First-principles data

## Pd₅Ti₃ (space group No. 123), uniaxially strained by -2.4% along [100]
SOGGA results
volume: 14.9 Å³/atom

## C₅H₄N₂O₂ (space group No. 11), at p = 2 GPa
HSE06+D3(BJ) results
volume: 8.8 Å³/atom
experiment: C5H4N2O2 (P21/m) at ambient pressure: volume = 10.17 Å³/atom (293 K, diffraction)

## SrBaSbI (space group No. 160)
r²SCAN+rVV10+SOC results
volume: 42.2 Å³/atom

## SrSbO₃ (space group No. 12)
DFT-LDA results
volume: 14.2 Å³/atom

## MgB₂GeO₆ (space group No. 148), at p = 8 GPa
TM results
volume: 8.3 Å³/atom

## ordered K₀.₅Na₀.₅NbS₃ (space group No. 8)
MACE-MPA-0 (machine-learned potential) results
volume: 23.5 Å³/atom

## SnMgS₃ (space group No. 148)
rev-vdW-DF2 results
volume: 21.2 Å³/atom

## SrCd2As2 (space group P-3m1)
GGA-PBEsol results
volume: 25.1 Å³/atom

## Sc4AuAg2Cd (space group R-3m), +2% uniaxial strain along [0001]
r2SCAN meta-GGA results
volume: 20.4 Å³/atom

## ZnAg₂SiS₂Te₂ (space group No. 42)
HSE06 hybrid DFT results
volume: 25.4 Å³/atom

## ZrHf₂Pb₂O₈ (space group No. 12), at p = 20 GPa
PET-OMat-S (machine-learned potential) results
volume: 13.7 Å³/atom

## Al₃NiRhPt (space group No. 99), uniaxially strained by -1.2% along [110]
r²SCAN+rVV10 results
volume: 13.0 Å³/atom

## MgCu2-type Al₂Ho, uniaxially strained by +2.4% along [001]
PET-OMat-S (machine-learned potential) results
remark: not the ground state
volume: 20.4 Å³/atom

## ordered Na₀.₇₅Li₀.₂₅S (space group No. 38)
r2SCAN meta-GGA results
volume: 24.9 Å³/atom

## SrSiOSe₂ (space group No. 19)
r2SCAN meta-GGA results
volume: 23.7 Å³/atom

## MnMoFe2As4 (space group Pm)
GGA-PBEsol results
volume: 14.0 Å³/atom

## HgCu₂GeS₂Se₂ (space group No. 42)
GGA-PBEsol results
volume: 21.1 Å³/atom

## Co₃MoW₂ (space group No. 25), +2.4% biaxial strain parallel to (010)
HSE06 hybrid DFT results
volume: 13.0 Å³/atom

## Ni₃Pt₂Co₃ (space group No. 160)
r2SCAN meta-GGA results
volume: 12.1 Å³/atom

## TiTaHfCo₆Si₆ (space group No. 42)
r2SCAN meta-GGA results
volume: 12.7 Å³/atom

## Ta4Pt3 (space group P6/mmm)
WC results
volume: 16.6 Å³/atom

## Ni₇Mn (space group No. 65)
PET-OMat-S (machine-learned potential) results
volume: 11.0 Å³/atom

## ZnSnEu₃Te₅ (space group No. 160), +1.5% biaxial strain parallel to (0001)
MACE-MPA-0 (machine-learned potential) results
volume: 33.2 Å³/atom

## CaAgAs (space group I41md)
SCAN results
volume: 23.0 Å³/atom
experiment: CaAgAs (P-62m): volume = 21.32 Å³/atom (diffraction)

## Bi₂O₃ (space group No. 159)
GGA-PBEsol results
volume: 15.3 Å³/atom
experiment: Bi2O3 (P-421c): volume = 16.91 Å³/atom (diffraction)

## ZrSiS₄ (space group No. 141)
GGA-PBEsol results
volume: 20.8 Å³/atom

## SrB₂PtO₆ (space group No. 148), -1.2% biaxial strain parallel to (0001)
r2SCAN meta-GGA results
volume: 11.5 Å³/atom

## Al₂B₂P₃N (space group No. 156)
DFT-LDA results
volume: 13.0 Å³/atom

## ordered Mg₀.₅Zn₀.₅CuO₂ (space group No. 5)
GGA-PBEsol results
volume: 10.9 Å³/atom

## Sn₆Cu₃Ag₂Pd (space group No. 156)
PET-OMAD-S (machine-learned potential) results
volume: 19.8 Å³/atom

## Zr5Cd2C3 (space group R-3m)
r2SCAN meta-GGA results
volume: 17.3 Å³/atom

## Hg₆S₄SeTe (space group No. 156)
PET-OMat-S (machine-learned potential) results
volume: 29.2 Å³/atom